We ran LDA on L10 NiPt (space group P4/mmm) (remark: doubtful) and found that its mean atomic volume is 12.4 Å3/atom.

We ran rev-vdW-DF2 on Cd2Al2Se3Te2 (space group P-3m1) (+1.5% (0001) biaxial strain) and found that its mean atomic volume is 28.1 Å3/atom.

In experiments on NiF2 (rutile with small orthorhombic distortion below TN, P42/mnm), the ordered moment is 1.96 μB (single crystal, for Ni, 10 K, high-energy nonresonant magnetic x-ray diffraction). We ran r2SCAN+rVV10 on pyrite-type nickel fluoride (↑↑↓↓ spin order) and found that its maximum spin magnetic moment on a single atom is 1.750 μB and its total energy relative to the ferromagnetically initialised calculation is -18.59 meV per Ni atom.

When CaBi2SnO6 (space group P-6m2) is calculated with SevenNet-l3i5 (machine-learned potential), the formation energy from the elements is -1.55 eV per atom.

When C10H10Cl4N2Pt (space group C2/m) is calculated with DD-PBE0, the calculated smallest valence-to-conduction band gap at the same k-point is 3.019 eV.

We ran GGA-PBEsol on Ta3Ru4Cu (space group Pmmm) (+2% uniaxial strain along [001], other dimensions held) and found that its DOS within ~0.2 eV of EF is 0.346 states/eV per atom, its strain-induced change in total energy is 6.446 meV atom⁻¹ and its tension-positive uniaxial stress is 7.117 GPa.

We ran PET-OMat-S (machine-learned potential) on Fe3CuO (space group Pm-3m) and found that its Voigt–Reuss–Hill shear modulus is 21.32 GPa, its E_VRH is 59.04 GPa, its C11 is 109.3 GPa, its C12 is 73.05 GPa, its C44 is 23.77 GPa and its ν (Hill average) is 0.384.

We ran HSE06 on Cd4HgZnS6 (space group P3m1) and found that its calculated smallest valence-to-conduction band gap at the same k-point is 1.748 eV.

When Pd2SnSb (space group Amm2) is calculated with GGA-PBEsol, the formation energy from the elements is -0.46 eV per atom.

When MgGa2HfN4 (space group P2/m) is calculated with r²SCAN, the photon energy at which the absorption coefficient reaches 10 μm⁻¹ is 3.622 eV, the reflectance at 589 nm is 22.97 %, the RI at 589 nm is 2.841, the extinction coefficient at 589 nm is 0.008, the RI at 193 nm is 2.609 and the extinction coefficient at 193 nm is 1.643.

When Hf2Zr4RuSn2 (space group Amm2) is calculated with GGA-PBEsol, the formation energy from the elements is -0.46 eV per atom.

When ZnNi5 (space group R32) is calculated with PET-OMat-S (machine-learned potential), the θD from the mean sound velocity is 416.2 K.